First-principles data

Zr3CuAu2Ga3Sn3 in P-1, -1% isotropic strain within the (010) plane
functional: GGA-PBEsol
density of states within about 0.4 eV of the Fermi level: 0.409 states/eV per atom
energy relative to the unstrained cell: 2.050 meV/atom
mean in-plane stress, positive in tension: -1.833 GPa

zinc-blende AlSb, +1% isotropic strain within the (111) plane
functional: GGA-PBEsol
volume: 29.6 Å³ per atom
observed: unstrained AlSb (F-43m): volume 28.86 Å³/atom (diffraction)

zinc-blende ZnTe, +0.75% isotropic strain within the (111) plane
functional: r2SCAN meta-GGA
energy relative to the unstrained cell: 0.979 meV/atom
mean in-plane stress, positive in tension: 0.777 GPa

Zn6SeTe5 in P-4m2
functional: Stillinger-Weber (force field)
shear modulus (Hill average): 22.90 GPa
Young's modulus (Hill average): 60.66 GPa
elastic constant C11: 89.30 GPa
elastic constant C12: 38.13 GPa
elastic constant C13: 45.50 GPa
elastic constant C33: 81.34 GPa

AgAl4 in R-3m, under uniaxial strain of -2% in the [11-20] direction
functional: PET-OMAD-S (machine-learned potential)
lowest optical phonon at the zone centre (negative if imaginary): 71.40 cm⁻¹

Cu7Ga in Fm-3m
functional: GGA-PBEsol
longitudinal speed of sound in a polycrystal: 5.150 km/s
transverse speed of sound in a polycrystal: 2.598 km/s
elastic Debye temperature: 382.4 K

MgCd2Zn4O7 in Cm, +1% biaxial strain in the (001) plane, other dimensions held
functional: r2SCAN meta-GGA
lowest optical phonon at the zone centre (negative if imaginary): 49.09 cm⁻¹

LuCuOTe in P4/nmm
functional: vdW-DF2
hole mass (harmonic mean over directions): 0.483 m_e

Ti2PdAl3 in R-3m, using the Zr2PdAl3 cell parameters
functional: GGA-PBEsol
calculated band gap: 0.00 eV

Be3Cd2Zn2S7 in R3m
functional: r2SCAN meta-GGA
hole mass (harmonic mean over directions): 0.770 m_e

CsBeP in P4/nmm
functional: GGA-PBEsol
energy of formation: -0.38 eV per atom

In4Al3P6Bi in Cm
functional: GGA-PBEsol
energy of formation: -0.26 eV per atom

Zr5VC6 in P-3m1
functional: PBEsol+DMFT
largest lasting moment of a d shell in the paramagnet: 0.212 μB
largest instantaneous moment of a d shell: 1.743 μB
mass enhancement of the quasiparticles: 1.101

Ba3CoN2O in P4/mmm
functional: HSE06 hybrid DFT
lowest optical phonon at the zone centre (negative if imaginary): 23.42 cm⁻¹

L12 Fe3Ga, +1.5% shear, axes [001] and [110]
functional: PET-OMat-S (machine-learned potential)
remark: without LO-TO splitting
top optical phonon: 279 cm⁻¹

Th2N2Se in P-3m1, under uniaxial strain of +1% in the [1-100] direction
functional: HSE06 hybrid DFT
calculated band gap: 2.36 eV